Computed values

Ba13W10O39 (R-3m) was studied in r²SCAN, where its volume equals 13.9 Å3/atom.

(NH4)2C2O4·H2O (P21212) was studied in GLLB-SC, where its calculated minimum direct gap minus fundamental gap from GLLB-SC equals 0.00 eV.

Sr6Cu7Mn4O10S6 (Cmm2) was studied in r²SCAN, where its density equals 5.36 g/cm³, its signed distance to the hull of all other phases (positive above) equals 15 meV atom⁻¹, its E_coh equals 4.74 eV per atom and its DOS at E_F equals 0.15 per eV per atom.

Within HSE, Y3SiN4F (I4/mcm) is found to have a calculated E_g^dir of 3.09 eV and a calculated E_gap with SO coupling of 3.02 eV.

Within r²SCAN, HgCdGa3As3Se2 (Cc) is found to have a K_0 of 61 GPa.

Within r²SCAN, BaSnF6 (barium hexafluorostannate) (R-3) is found to have a m*_DOS,e of 0.67 mₑ, a m*_DOS,h of 27.78 mₑ, a smallest vertical gap to the next band up among states near the conduction band edge of 4.45 eV, an electron effective mass in the lightest direction of 0.67 mₑ, an electron effective mass in the heaviest direction of 0.70 mₑ and an absolute CBM offset between spin channels of 0.00 eV.

Within r2SCAN+rVV10, for its lowest face, Lu2BiO2 (I4/mmm) is found to have a surface energy of 1.07 J m-2 and a workfunction ϕ of 3.78 eV.

Within r²SCAN, BaCuGe(310) surface (C2/m) (remark: perhaps lowered by a distortion) is found to have a surface formation energy of 0.73 J m-2.

Measurements on Y2Fe17 (R-3m) find an ordered moment of 1.94 μB (for Fe, 10 K, neutron powder diffraction) and a saturation moment per atom of 1.737 μB (10 K, neutron powder diffraction). rhombohedral Y2Fe17 was studied in r²SCAN, where its maximum local magnetic moment equals 2.91 μ_B, its saturation magnetisation μ_0M_s equals 1.92 T, its absolute DOS spin polarization at E_F equals 47 % and its energy by which FM order is favored over the best competing order equals 189 meV per magnetic atom.

LiMgZnBeScSe5 (Pm) was studied in r²SCAN, where its K_0 equals 56 GPa.

In experiments on ThP2O7 (α, cubic, Pa-3), the density is 4.06 g/cm³ (powder). Within r²SCAN, ThP2O7 (R-3) is found to have a density of 3.88 g/cm³ and an E_coh of 6.23 eV per atom.

Y5Ge3C(11-22) surface (P63/mcm) was studied in GGA-PBEsol, where its surface formation energy equals 1.20 J m-2.

A dilute O solute in ZrTa2C2 (Immm) was studied in r²SCAN, where its solution energy of O on the C site equals -3.35 eV, its heat of solution of oxygen on the carbon sublattice at the solubility limit equals 2.44 eV and its volume change per O atom substituting for C equals -2.4 Å3.

Within r²SCAN, Sn6SiO8 (F-43m) is found to have a rigidity modulus of 22 GPa and a modulus of elasticity in tension of 56 GPa.

Within r2SCAN+rVV10, LiAgIn2Se4 (P2/m) is found to have a formation energy from the elements of -0.73 eV per atom.

Within r²SCAN, PtSc2Te2 (P-3m1) is found to have a formation energy from the elements of -1.03 eV per atom.

Within HSE06 with spin-orbit coupling, Mg3W4Se4S4Cl6 (P3) is found to have an E_g,dir − E_g (HSE06+SOC) of 0.00 eV and a HSE06 energy gap without minus with spin-orbit interaction of 0.33 eV.

LaMoSbO6 (Pnna) was studied in r²SCAN, where its rigidity modulus equals 38 GPa and its modulus of elasticity in tension equals 96 GPa.

Within the study of adsorption in the RPA (on RPBE's orbitals and structures), Pt2CuIn(111) surface (P4/mmm) (sites: 2) is found to have a RPA site-preference energy of CO (top minus best other site) of -0.08 eV.

NaY11Zr3TcO24 (P1) was studied in r²SCAN, where its density equals 5.15 g/cm³, its signed distance to the hull of all other phases (positive above) equals 80 meV atom⁻¹ and its E_coh equals 7.02 eV per atom.

LiTa6Nb12C15S6 (P31m) was studied in r²SCAN, where its signed distance to the hull of all other phases (positive above) equals 16 meV atom⁻¹, its E_coh equals 7.31 eV per atom and its DOS at E_F equals 0.13 per eV per atom.

BaYRu4As4 (P4/mmm) was studied in r²SCAN, where its formation energy from the elements equals -0.79 eV per atom.

Within r²SCAN, the (0001) surface of Hf3Ge2Nb2N4 (P-6m2) is found to have a work function φ of 5.74 eV.

LiGeSe2(100) surface (P21/c) (against: water) was studied in r2SCAN+rVV10 (remark: about 1.4 eV more on a face of like energy), where its ionisation energy I at the semilocal level equals 5.30 eV and its semilocal electron affinity χ = E_vac − E_C equals 3.59 eV.

Within r²SCAN, Mg5RhPd5Bi (Pmmm) is found to have a net magnetic moment μ of 0.00 μB per atom.

B3PS3 (C2221) was studied in r²SCAN, where its net magnetic moment μ equals 0.00 μB per atom.

Within r2SCAN+rVV10, Cs5Y4O8 (R-3m) is found to have a formation energy from the elements of -2.64 eV per atom.

Ge2MoO6(011) surface (P21/c) was studied in r2SCAN+U, where its surface formation energy equals 1.15 J m-2.

Within r²SCAN, BaLa2Ni3Sn6(191) surface (Cmcm) (slab: large) is found to have a r²SCAN ΔE_ads(H) of -0.24 eV, a CO adsorption energy (r2SCAN) of -1.91 eV and a r2SCAN adsorption energy of H relative to that of CO of 1.67 eV.

LiNiSi2O6 clinopyroxene (P21/c) was studied in r2SCAN+U, where its formation energy from the elements equals -2.43 eV per atom.

CaBiZnO2(AsO4) (P21/c) was studied in r²SCAN, where its calculated E_g^dir equals 3.75 eV.

GaTaW8Se3S15 (P3m1) was studied in r2SCAN+rVV10, where its rigidity modulus equals 25 GPa and its modulus of elasticity in tension equals 63 GPa.